Computed values

Within optB88-vdW, a 2D sheet of ZrPt2S2Se4 in Cm (4 layers) (remark: doubtful) is found to have an electron affinity χ of 5.05 eV.
Within HSE06 hybrid DFT, a chlorine substitutional on sulfur (ClS) in IrGaS in Pmn21 (1 in 8) is found to have a calculated maximum gap around the Fermi energy of 0.412 eV and a calculated HOMO-LUMO energy gap ΔEHL of 0.000 eV.
Within PET-OMat-S (machine-learned potential), Zr2Co2Sn in P4/mbm is found to have a mean atomic volume of 17.1 Å³/atom.
Within HLE17, the (100) surface of Zn2SiO4 in I-42m (11.8 Å film) is found to have an electron affinity χ of 5.98 eV.
A neutral vacant tin site (VSn) in BaMg6Sn2 in P4/mmm (36-atom cell) was studied in rev-vdW-DF2, where its density of electronic states g(E) within roughly 0.4 eV on either side of the Fermi level equals 0.368 states/eV per atom.
A neutral palladium antisite on the tantalum site (PdTa) in TaPd9Ga2 in P4/mmm (48-atom cell) was studied in DFT (PBEsol), where its density of electronic states g(E) within roughly 0.4 eV on either side of the Fermi level equals 0.656 states/eV per atom.
Y4InSe3 in I4/mmm was studied in optB88-vdW, where its density of electronic states g(E) within roughly 0.4 eV on either side of the Fermi level equals 0.331 states/eV per atom.
Within HSE06 hybrid DFT, a silicon substitutional on nitrogen (SiN) in NaTaN2 in I-42d (1 in 16) is found to have a calculated HOMO-LUMO energy gap ΔEHL of 1.184 eV, a net spin magnetisation per cell of 1 μB and a largest atomic spin magnetic moment of 0.316 μB.
Within SG4, a zinc substitutional on aluminum (ZnAl) in ordered In0.5Al0.5As0.75Sb0.25 in Amm2 (25% Zn) is found to have a calculated HOMO-LUMO energy gap ΔEHL of 0.000 eV.
Ba2PdO3 in Immm was studied in revTPSS (remark: doubtful: the gap is so narrow that the bands may be crossed or inverted), where its calculated band gap Eg equals 0.10 eV.
Within PET-OMat-S (machine-learned potential), YbPd2Si in Pnma is found to have a mean atomic volume of 17.3 Å³/atom. In experiments on it, the volume is 16.92 Å³/atom (298 K, diffraction).
Within DFT (PBEsol), the (10-11) face of NiSnO3 in R-3 (8.6 Å film) is found to have a largest atomic spin magnetic moment of 1.476 μB.
A barium substitutional on cesium (BaCs) in Cs2Sb2Al2O7 in P-3m1 (1 in 6) was studied in r2SCAN meta-GGA, where its a equals 5.711 Å, its lattice constant c equals 8.588 Å, its ⟨d⟩ from the doped site to its 19 NNs equals 3.442 Å and its change in cell volume per atom equals -4.568 %.
Within r²SCAN+D3(BJ), Hf2ZrS3Se3 in Cm (remark: doubtful) is found to have a conduction-band effective mass of 0.56 m₀.
The (10-10) face of Sr6RhSb2 in P-62m (22.5 Å film) was studied in HSE03, where its density of electronic states g(E) within roughly 0.2 eV on either side of the Fermi level equals 0.528 states/eV per atom.
Within DFT (PBEsol), Ti11PbAu4 in Cc (middle pair) is found to have a density of electronic states g(E) within roughly 0.4 eV on either side of the Fermi level of 1.123 states/eV per atom.